First-principles data

MnNi4 (I4/m) by DFT (PBEsol) -> formation energy -0.02 eV per atom
Ti2RhPtIn2 (P-6m2) by DFT (r2SCAN) -> volume 16.9 Å³ per atom
AuCu5Ga2 (I4/mmm) by DFT (PBEsol) -> resistivity at 300 K 6.9 μΩ cm
CoPt3 (Pm-3m), +1.5% biaxial strain in the (001) plane by DFT (LDA) -> calculated band gap 0.00 eV
CdHg2Mg2Te5 (R3m) by DFT (r2SCAN) (remark: without LO-TO splitting) -> highest zone-center phonon frequency 267 cm⁻¹
MgGeSe2 (P-3m1) by PET-OMAD-S (machine-learned potential) (remark: doubtful) -> mean lattice thermal conductivity at 300 K 1.430 W/(m K), lattice thermal conductivity across the c axis at 300 K 1.393 W/(m K), lattice thermal conductivity along the c axis at 300 K 1.502 W/(m K), mean lattice thermal conductivity at 300 K with a single isotope of each element 1.437 W/(m K)
MgAg2GeS4 (P-42m), on the lattice of MgAg2SnS4 by DFT (r2SCAN) -> mean distance to the nearest neighbour 2.383 Å, mean distance from the Ge site to its 4 nearest neighbours 2.266 Å
In3Sn2 (P-3m1) by SOGGA11 -> formation energy -0.04 eV per atom
YTiHfIr2 (I-4m2), on the lattice of YTiNbIr2 by hybrid DFT (HSE06) -> calculated band gap 0.00 eV
GaAl3N4 (P3m1), -1.2% uniaxial strain along [0001] by DFT (r2SCAN) -> energy relative to the unstrained cell 1.789 meV/atom, uniaxial stress, positive in tension -4.232 GPa
Ga3B2P3Sb2 (R3m), +1% biaxial strain in the (0001) plane by DFT (r2SCAN) -> volume 19.9 Å³ per atom
SrPbP (P4/nmm) by OFR2 (remark: doubtful: it includes the strain energy of another functional's geometry) -> formation energy -0.77 eV per atom
CV2 (P-3m1) by DFT (LDA) -> volume 10.3 Å³ per atom [measured: CV2 (Pbcn): volume 10.99 Å³/atom (diffraction)]
TiRhPtAu (Pmmm), on the lattice of ZrRhPtAu by r²SCAN+SOC -> mean Fermi velocity 2.427 10⁵ m/s
NiCo2Cd3 (P4/mmm) by DFT (PBEsol) -> density 9.893 g/cm³, mean distance to the nearest neighbour 2.648 Å, lattice constant a 3.028 Å, lattice constant c 9.409 Å, mean distance from the Cd site to its 8 nearest neighbours 2.654 Å
La2NiCuC (P4/mmm) by hybrid DFT (HSE06) -> lowest optical phonon at the zone centre (negative if imaginary) 41.81 cm⁻¹
Mg5ZnS2Te4 (P3m1), -1.2% biaxial strain in the (0001) plane by hybrid DFT (HSE06) -> lowest optical phonon at the zone centre (negative if imaginary) 23.98 cm⁻¹
Te2O3F2 (P-1), +2% biaxial strain in the (001) plane by PET-MAD-S 1.6+D3(BJ) (machine-learned potential) -> lowest optical phonon at the zone centre (negative if imaginary) 75.46 cm⁻¹
Cu2CdTiS2Se2 (Fmm2) by DFT (LDA) (remark: doubtful) -> hole mass (harmonic mean over directions) 0.883 m_e
cubic potassium tantalum oxide, -2% uniaxial strain along [111] by DFT (r2SCAN) -> lattice constant a 3.979 Å, density 7.068 g/cm³, mean distance to the nearest neighbour 2.150 Å, shortest distance from Ta to its first shell of neighbours 1.990 Å, longest distance from Ta to its first shell of neighbours 1.990 Å, mean transverse strain 0.570 % [measured: unstrained KTaO3 (cubic perovskite, Pm-3m): a = 3.989 Å, density 7.022 g/cm³ (calculated from crystal structure)]
CsAg2F3 (Immm) by hybrid DFT (HSE06) -> calculated band gap 2.41 eV
Ta2Mn3Be (R-3m) by DFT (PBEsol) (remark: without LO-TO splitting) -> highest zone-center phonon frequency 602 cm⁻¹
Sr2SnO4 (Cmce), at 5 GPa by rigid-ion Morse (force field) (remark: doubtful) -> lowest optical phonon at the zone centre (negative if imaginary) -85.27 cm⁻¹
BaSrTe2O6 (R-3) by hybrid DFT (HSE06) -> elastic Debye temperature 256.5 K